crystal & symmetry & case & experiment & theory & computed band gap E$_g$ [eV] \\
\hline
H$_5$NaRb$_4$ & R$\bar{3}$m & - & - & r²SCAN & 3.32 \\
HfSSe & P$\bar{3}$m1 & (4+4) SL & - & HSE06+D3(BJ) & 1.02 \\
monoclinic yttria & - & uniaxially strained by +0.75% along [100] & unstrained Y2O3 (Ia-3): band gap = 5.6 eV (approximate) & HSE06 & 5.62 \\
InLaPd$_2$ & R$\bar{3}$m & - & - & optB88-vdW & 0.00 \\
CaSr$_2$Te$_3$ & P$\bar{3}$m1 & - & - & HSE06 & 2.42 \\
AsK$_2$Li & R3m & keeping the K$_2$LiP lattice & - & r²SCAN+D3(BJ) & 0.78 \\
HfMgO$_6$ScY & R3 & (0001) plane strained biaxially by -3.6%, remaining dimensions unchanged & - & r²SCAN & 5.20 \\
HfIn2Tl & I-4m2 & - & - & HISS & 0.00 \\
BiOSbSr$_4$ & I4mm & - & - & HSEsol & 1.52 \\
AlAsIn$_2$Sb$_2$ & I$\bar{4}$m2 & (001)-plane biaxial strain: +1.5% & - & TPSSh & 0.54 \\
Cd$_4$S$_3$Te & Cm & - & - & HSE06 & 1.29 \\
Cu2AlBS4 & I-4 & - & - & DD-r²SCANH & 3.17 \\
CrTa$_3$ & Immm & - & - & HSE06 & 0.00 \\
barium orthogermanate & Fddd & keeping the Ba$_2$SiO$_4$ lattice & - & HSE06 & 5.53 \\
AlCuHg$_2$S$_3$Se & Cm & - & - & HSE06 & 1.32 \\
Ba$_2$PbSSe$_3$Sn & Pm & uniaxially strained by -1% along [001] & - & DD-r²SCANH & 2.15 \\
aluminum monosulfide & R$\bar{3}$m & - & - & N12-SX & 2.12 \\
Nb$_2$NiRuSn$_2$ & I$\bar{4}$2d & - & - & B1WC & 0.86 \\
calcium ferrite-type strontium indate & - & (001)-plane biaxial strain: +0.8% & unstrained SrIn2O4 (orthorhombic, Pnma): band gap = 3.8 eV (powder, UV-vis diffuse reflectance) & PBE0 & 4.10 \\
Ru$_2$YZn$_3$ & Cmmm & - & - & LDA & 0.00 \\
TaMoSi2C4 & P3m1 & at 4 GPa & - & HSE06 & 0.00 \\
PtSe$_6$SnTi & P312 & at p = 3 GPa & - & rVV10 & 0.00 \\
Cu$_2$GaInSSe$_3$ & P1 & - & - & rMGGAC & 0.76 \\
GaInTe$_3$ & Cmc2$_1$ & uniaxially strained by +4.5% along [100] & - & r²SCAN+D3(BJ) & 0.52 \\